## MoS$_{8}$W$_{3}$ in P-6m2, -0.75% biaxial strain in the (0001) plane
PBE+D3(BJ) results
calculated minimum direct band gap: 1.586 eV
experiment: Mo0.25W0.75S2 (alloy, P63/mmc): band gap 2.27 eV (1 layer, 300 K, scanning tunnelling spectroscopy)

## CsLiN$_{2}$Sn in P-4m2
HSE06 results
calculated minimum direct band gap: 1.854 eV

## lead scandium niobate in P4/mmm
HSE06 results
calculated minimum direct band gap: 2.427 eV
experiment: Pb2ScNbO6 (alloy, Pm-3m): band gap 3.2 eV (optical absorption edge)

## Br$_{2}$InP$_{2}$V in Pm
GW (G0W0@PBEsol) results
calculated minimum direct band gap: 0.488 eV

## Hg$_{2}$S$_{3}$SeZn$_{2}$ in P3m1
r2SCAN results
calculated minimum direct band gap: 0.595 eV

## rutile TiO2 in P42/mnm, +2.4% uniaxial strain along [001], other dimensions held
GW (G0W0@PBE) results
calculated minimum direct band gap: 2.983 eV
experiment: unstrained TiO2 (rutile, P42/mnm): smallest direct gap 3.2 eV

## MgO$_{3}$Zn$_{2}$ in Imm2, +1.8% shear strain between [001] and [100]
HSE06@PBE results
calculated minimum direct band gap: 3.132 eV
experiment: MgO3Zn2 (alloy, P63mc): band gap 3.99 eV (film, optical transmission)

## AsGa$_{3}$In$_{2}$P$_{4}$ in Imm2, +1.6% biaxial strain in the (010) plane, other dimensions held
revPBE results
calculated minimum direct band gap: 0.591 eV

## InN$_{5}$Sc$_{2}$Y$_{2}$ in I4/mmm, -1.6% biaxial strain in the (001) plane
PBEsol results
remark: doubtful: the gap is so narrow that the bands may be crossed or inverted
calculated minimum direct band gap: 0.124 eV

## Na4Br3Cl in Pm-3m, at 2 GPa
LDA results
calculated minimum direct band gap: 4.272 eV

## 27R-silicon carbide in R3m, -0.8% uniaxial strain along [11-20]
PBEsol results
calculated minimum direct band gap: 3.054 eV
experiment: unstrained SiC (3C, F-43m): smallest direct gap 6.0 eV (298 K)

## rock-salt calcium selenide in Fm-3m
PBE+D3(BJ) results
calculated minimum direct band gap: 2.957 eV
experiment: smallest direct gap 4.9 eV (NaCl structure, 2 K, at X)

## BiI$_{6}$Sb, nanosheet
PBEsol results
calculated minimum direct band gap: 2.466 eV

## Ga4Al3PAs6 in R3m
PBE+D4 results
calculated minimum direct band gap: 0.761 eV

## tetragonal BaTiO3 in P4mm, -4.5% uniaxial strain along [001]
GW (G0W0@LDA) results
calculated minimum direct band gap: 3.614 eV
experiment: unstrained BaTiO3 (tetragonal, P4mm): smallest direct gap 3.13 eV (single crystal, 298 K, from k^2 extrapolation, optical absorption edge)

## PbGePAs in R3m
PBE0 results
calculated minimum direct band gap: 1.713 eV